Calculated properties

crystal	space group	system	theory	volume [Å³/atom]	lab value
Sr3SiO	Imma	under biaxial strain of +1% in the (100) plane	PBEsol	25.2	unstrained Sr3SiO (Pnma): volume 25.54 Å³/atom (diffraction)
IrMn3Ti2Hf2	Pmmm	under biaxial strain of +1.6% in the (100) plane	MACE-MPA-0 (machine-learned potential)	15.4	-
C4Br2F6Te	C2/c	P = 4.5 GPa	HSE06+D3	14.8	-
Cd3BeMg2Te6	P3m1	under biaxial strain of -1.5% in the (0001) plane	r2SCAN	32.1	-
Nb4Si4BiSb3	I4mm	-	PBEsol	18.2	-
Mo5Al	Cmmm	under biaxial strain of -0.75% in the (010) plane	EAM (force field)	15.8	-
MgZrPd2	Cmmm	+1.5% biaxial strain in the (100) plane	r2SCAN	17.5	-
Ir3CeB	Pm-3m	-	r2SCAN	15.3	-